Computed values

trigonal yttrium oxide sulfide
functional: r2SCAN
remark: without LO-TO splitting
top optical phonon: 468 cm⁻¹

indium aluminum chloride (InAlCl$_{6}$) (C2, No. 5), +1% (001) biaxial strain, out-of-plane dimension fixed
functional: PET-MAD-S 1.6+D3(BJ) (machine-learned potential)
remark: without LO-TO splitting
top optical phonon: 369 cm⁻¹

intermetallic YCoAl$_{2}$ (Cmcm, No. 63), ε = +1.5% along [100], all other strain components zero
functional: HSE06
remark: without LO-TO splitting
top optical phonon: 337 cm⁻¹

copper cadmium aluminum sulfide (CuCd$_{2}$AlS$_{4}$) (I-4, No. 82)
functional: rev-vdW-DF2
remark: without LO-TO splitting
top optical phonon: 425 cm⁻¹

intermetallic Ca$_{2}$Pt$_{5}$AuAl$_{4}$ (Cmmm, No. 65), +1.5% axial strain in the [001] direction
functional: r2SCAN
remark: without LO-TO splitting
top optical phonon: 405 cm⁻¹

intermetallic ScRhNiCu (F-43m, No. 216)
functional: PET-OMat-S (machine-learned potential)
remark: without LO-TO splitting
top optical phonon: 224 cm⁻¹

Cd$_{3}$Hg$_{2}$S$_{4}$Te (Imm2, No. 44), at 4 gigapascals
functional: r2SCAN
remark: without LO-TO splitting
top optical phonon: 298 cm⁻¹

layered lithium manganese(III) oxide
functional: PBEsol
remark: not the ground state; without LO-TO splitting
top optical phonon: 606 cm⁻¹
lab value: LiMnO2 (Pmmn): highest zone-centre phonon 657 cm⁻¹ (powder, Raman)